Computed values

HoCo6Ga6 [Immm] by GGA-PBE → volume 14 Å³ per atom
S6Ta2W [Cm], biaxially strained by -1% in the (001) plane by LDA → density of states within about 0.2 eV of the Fermi level 0.542 states/eV per atom
Cd3SeTe2 [P-6m2] by GGA-PBEsol → formation energy -0.2 eV per atom
silver cobalt oxide (AgCoO2) [R-3m] by SevenNet-0 (machine-learned potential) → volume 11 Å³ per atom
C3Co17Gd2 [R-3m] by PBE+U → volume 12 Å³ per atom
AlBN4Y2 [Cm], at 5 GPa by r²SCAN → longest distance from Y to its first shell of neighbours 2.809 Å, change in volume -4.616 %
O10SbTa3 [Amm2] by LDA (remark: doubtful) → electron effective mass 1.15 electron masses
NbScSi2 [Pmn21], biaxially strained by +2.4% in the (010) plane by GGA-PBEsol → longest distance from Si to its first shell of neighbours 2.921 Å, strain normal to the (010) plane -1.891 %
FeMnNi6 [P4/mmm] by PET-OMat-S (machine-learned potential) → volume 11 Å³ per atom
Pd2PSb2I [P21], on the lattice of Pd2PSb2Br by GGA-PBEsol → density of states within about 0.4 eV of the Fermi level 0.387 states/eV per atom
MoNbW [P3m1], at 6 GPa by r²SCAN → volume 16 Å³ per atom
Zr2HfCN2 [P3m1] by GGA-PBEsol → density 9.271 g/cm³, mean distance to the nearest neighbour 2.274 Å, lattice constant a 3.238 Å, lattice constant c 7.911 Å, mean distance from the Zr site to its 6 nearest neighbours 2.293 Å
ZrCd2 [Fd-3m] by PET-OMat-S (machine-learned potential) → formation energy 0.0 eV per atom
niobium pentoxide (Nb2O5) [Pmmn], -3% biaxial strain parallel to (010), zero out-of-plane strain by GGA-PBEsol → calculated smallest direct gap 2.575 eV; vs experiment: unstrained Nb2O5 (orthorhombic T-phase, Pbam): band gap = 3.42 eV (powder, UV-vis spectroscopy)
cupric oxide (CuO) [P63mc] by GGA-PBE → density 5.689 g/cm³, mean distance to the nearest neighbour 1.933 Å, lattice constant a 3.152 Å, lattice constant c 5.395 Å, mean distance from the Cu site to its 4 nearest neighbours 1.964 Å; vs experiment: CuO (monoclinic, C2/c): density = 6.4 g/cm³ (298 K)
Fe2MnPd3 [P4/mmm] by PET-OMat-S (machine-learned potential) → formation energy -0.1 eV per atom
Cd2SnGeO6 [R3], on the lattice of Zn2SnGeO6 by GGA-PBE → lowest optical phonon at the zone centre (negative if imaginary) 79.89 cm⁻¹, mean electronic relative permittivity 4.752, long-wavelength refractive index (mean over directions) 2.180
CuBiPCl [Pmn21] by GGA-PBEsol → elastic Debye temperature 208.4 K
BiIMn2 [P3m1] by r²SCAN → magnetic moment 0.0 μB per atom
CdPb3S2Te2 [P4/mmm] by PET-MAD-S 1.6 (machine-learned potential) → volume 30 Å³ per atom
AlInSb2 [P3m1] by PET-OMAD-S (machine-learned potential) → elastic constant C44 19.76 GPa, Poisson's ratio (Hill average) 0.293, Vickers hardness (empirical estimate) 3.335 GPa, longitudinal speed of sound in a polycrystal 3.870 km/s, transverse speed of sound in a polycrystal 2.093 km/s, elastic Debye temperature 219.7 K
CaCdGeP2 [P63mc], +2% [11-20] uniaxial strain by GGA-PBEsol (remark: without LO-TO splitting) → highest zone-center phonon 302 cm⁻¹
GeO8SiSn2 [Imm2] by revTPSS → electron effective mass 0.22 electron masses
Ag2Au3In2Sn3 [Pm] by WC (remark: doubtful: it includes the strain energy of another functional's geometry) → formation energy -0.1 eV per atom
BiFeO3 [Pm-3m] by GGA-PBEsol → density 9.500 g/cm³, mean distance to the nearest neighbour 2.055 Å, lattice constant a 3.796 Å, shortest distance from Bi to another atom 2.684 Å; vs experiment: BiFeO3 (perovskite, R3c): density = 8.331 g/cm³ (from unit-cell volume)
HfRe2Si2Zr [Pm] by SevenNet-0 (machine-learned potential) → volume 16 Å³ per atom
BiO2Tb2 [I4/mmm], biaxially strained by +1.5% in the (100) plane by GGA-PBE → density of states within about 0.2 eV of the Fermi level 1.731 states/eV per atom, spin polarisation near the Fermi level -92.68 %, largest spin moment on one atom 5.747 μB, mean in-plane stress, positive in tension 1.267 GPa
Co8Si3Ge [Pm] by RPBE → density of states within about 0.4 eV of the Fermi level 0.962 states/eV per atom, spin polarisation near the Fermi level -15.53 %, largest spin moment on one atom 0.616 μB
PbSe3Sn2 [P-3m1] by GGA-PBE → density 6.604 g/cm³, mean distance to the nearest neighbour 3.045 Å, lattice constant a 4.322 Å, lattice constant c 10.59 Å, mean distance from the Pb site to its 6 nearest neighbours 3.100 Å
LaScO3 [P3m1] by GGA-PBEsol → electron effective mass 1.01 electron masses
CrMoC [I-4m2], on the lattice of WMoC by GGA-PBEsol → density of states within about 0.2 eV of the Fermi level 0.852 states/eV per atom
CuRh2Se4 [Fd-3m], biaxially strained by +0.5% in the (110) plane by GGA-PBEsol → density 7.246 g/cm³, mean distance to the nearest neighbour 2.406 Å, shortest distance from Rh to its first shell of neighbours 2.467 Å, longest distance from Rh to its first shell of neighbours 2.470 Å, strain normal to the (110) plane -0.679 %